When the (11-20) surface of NiAs-type ZrTe [P63/mmc] (5.6 Å film) is calculated with PBE, the D(E) averaged from about 0.4 eV below to about 0.4 eV above E_F is 0.731 states/eV per atom.

We ran PBEsol on bcc cobalt and found that its D(E) averaged from about 0.4 eV below to about 0.4 eV above E_F is 1.443 states/eV per atom, its degree of spin polarisation around E_F is -77.59 % and its maximum site-projected spin moment is 1.713 μB. When Co (Im-3m) is measured, the ordered moment is 1.7 μB (film, for Co).

When NbWSe₄ [P6̄m2, no. 187] is calculated with GFN1-xTB (tight binding), the D(E) averaged from about 0.4 eV below to about 0.4 eV above E_F is 0.574 states/eV per atom.

We ran PBEsol on a neutral Ge vacancy (next to 2 Ge and 2 Sn) in SnGe₃ [P4̄m2, no. 115] (32-atom supercell) and found that its D(E) averaged from about 0.4 eV below to about 0.4 eV above E_F is 0.251 states/eV per atom.

We ran r2SCAN on spinel CuRh₂Se₄ (remark: doubtful) and found that its D(E) averaged from about 0.4 eV below to about 0.4 eV above E_F is 0.432 states/eV per atom.

We ran LAK on Re on the W site (site 1 of 2) in W₂MoVS₈ [Pmm2, no. 25] (1/4 substitution) and found that its D(E) averaged from about 0.4 eV below to about 0.4 eV above E_F is 0.242 states/eV per atom.

We ran r²SCAN+SOC on Ta₃Nb₄VN₈ [Cm, no. 8] and found that its D(E) averaged from about 0.4 eV below to about 0.4 eV above E_F is 0.092 states/eV per atom.

When a neutral native C interstitial in α-lanthanum dicarbide (24-atom supercell) is calculated with WC, the D(E) averaged from about 0.4 eV below to about 0.4 eV above E_F is 0.342 states/eV per atom.

When a neutral Ti vacancy (site 2 of 2) in HfTiSi3Ge [Cm] (24-atom cell) is calculated with r2SCAN, the D(E) averaged from about 0.4 eV below to about 0.4 eV above E_F is 0.282 states/eV per atom.

When Au2In3Sb [R3m] is calculated with PBE, the D(E) averaged from about 0.4 eV below to about 0.4 eV above E_F is 0.359 states/eV per atom.

When Al on the Sn site (site 2 of 2) in Pd₃Mg₃Sn₂ [Pmm2, no. 25] (dopant: Al, 25%) is calculated with PBE, the D(E) averaged from about 0.4 eV below to about 0.4 eV above E_F is 0.314 states/eV per atom.

When Pt₂STe₂Se [P3m1, no. 156] is calculated with PBE+D3(BJ), the D(E) averaged from about 0.4 eV below to about 0.4 eV above E_F is 0.302 states/eV per atom and the E_mix (ref. Pt₂SSe₃ and Pt₂STe₃, both P3m1) is -8.348 meV per atom.

When Fe on the Co site in NiCoO₂ [R3̄m, no. 166] (1/7 substitution) is calculated with TPSS, the D(E) averaged from about 0.4 eV below to about 0.4 eV above E_F is 0.517 states/eV per atom, the degree of spin polarisation around E_F is -13.90 %, the total magnetization of the cell is 0.844 μB and the maximum site-projected spin moment is 1.054 μB.

We ran PBEsol on N substituting for O in AuInO2 [R-3m] (25% N) and found that its D(E) averaged from about 0.4 eV below to about 0.4 eV above E_F is 0.453 states/eV per atom.

We ran r2SCAN on WMoN₂ [P3m1, no. 156] and found that its D(E) averaged from about 0.4 eV below to about 0.4 eV above E_F is 0.351 states/eV per atom.

When InGaTe₂ [P4/mmm, no. 123] is calculated with rSCAN, the D(E) averaged from about 0.4 eV below to about 0.4 eV above E_F is 0.405 states/eV per atom.

We ran r2SCAN on B on the N site (site 2 of 2) in Hf₄CN₃ [I4/mmm, no. 139] (dopant: B, 6.67%) and found that its D(E) averaged from about 0.4 eV below to about 0.4 eV above E_F is 0.222 states/eV per atom.

When In₃NAs₂ [P3m1, no. 156] is calculated with revTPSS, the D(E) averaged from about 0.4 eV below to about 0.4 eV above E_F is 0.118 states/eV per atom.

We ran revPBE on a neutral C vacancy (site 1 of 5) in HfTa2Nb2C5 [Cm] (30-atom cell) and found that its D(E) averaged from about 0.4 eV below to about 0.4 eV above E_F is 0.324 states/eV per atom.

When CrNbO₄ (chromium niobate) [I4̄m2, no. 119] is calculated with PBEsol, the D(E) averaged from about 0.4 eV below to about 0.4 eV above E_F is 0.128 states/eV per atom, the degree of spin polarisation around E_F is 65.92 % and the maximum site-projected spin moment is 2.362 μB.

We ran LDA on a neutral Na vacancy in Na₂MnCoAs₂ [P4̄m2, no. 115] (24-atom supercell) (remark: doubtful) and found that its D(E) averaged from about 0.4 eV below to about 0.4 eV above E_F is 0.512 states/eV per atom, its degree of spin polarisation around E_F is 11.82 %, its total magnetization of the cell is 5.933 μB and its maximum site-projected spin moment is 2.886 μB.

We ran PBEsol on Ti substituting for Nb (site 2 of 3) in TaNb5N6 [P-6m2] (20% Ti) and found that its D(E) averaged from about 0.4 eV below to about 0.4 eV above E_F is 0.307 states/eV per atom.

We ran PBE on Au substituting for Ni in RhPtNiAl3 [C2] (1 in 4) and found that its D(E) averaged from about 0.4 eV below to about 0.4 eV above E_F is 0.420 states/eV per atom.

When Mn3Ni3AsP2 [P-6] is calculated with PBEsol, the D(E) averaged from about 0.4 eV below to about 0.4 eV above E_F is 0.661 states/eV per atom, the degree of spin polarisation around E_F is -47.84 % and the maximum site-projected spin moment is 2.331 μB.

When LaAl₂Ge₂ [P3̄m1, no. 164] is calculated with PBE, the D(E) averaged from about 0.4 eV below to about 0.4 eV above E_F is 0.374 states/eV per atom.

When a neutral native Hg interstitial in KHg₂ [Imma, no. 74] (24-atom supercell) is calculated with LDA, the D(E) averaged from about 0.4 eV below to about 0.4 eV above E_F is 0.449 states/eV per atom.

When Y2PtZn [P4/mmm] is calculated with r2SCAN, the D(E) averaged from about 0.4 eV below to about 0.4 eV above E_F is 0.546 states/eV per atom.

When Ti₅CN₄ [C2/m, no. 12] is calculated with WC, the D(E) averaged from about 0.4 eV below to about 0.4 eV above E_F is 0.371 states/eV per atom.

When a neutral Mg-on-Pt antisite in Li2Mg4PtNi [R-3m] (32-atom cell) is calculated with r²SCAN+rVV10, the D(E) averaged from about 0.4 eV below to about 0.4 eV above E_F is 0.389 states/eV per atom.

When MoSi [P2₁3, no. 198] is calculated with PBEsol, the D(E) averaged from about 0.4 eV below to about 0.4 eV above E_F is 0.643 states/eV per atom.

When Ti₆AgAu [Fm3̄m, no. 225] is calculated with PBE, the D(E) averaged from about 0.4 eV below to about 0.4 eV above E_F is 1.571 states/eV per atom, the degree of spin polarisation around E_F is -2.27 % and the maximum site-projected spin moment is 0.194 μB.

We ran PBE on a neutral Pb vacancy in PbGe [F4̄3m, no. 216] (32-atom supercell) and found that its D(E) averaged from about 0.4 eV below to about 0.4 eV above E_F is 0.329 states/eV per atom.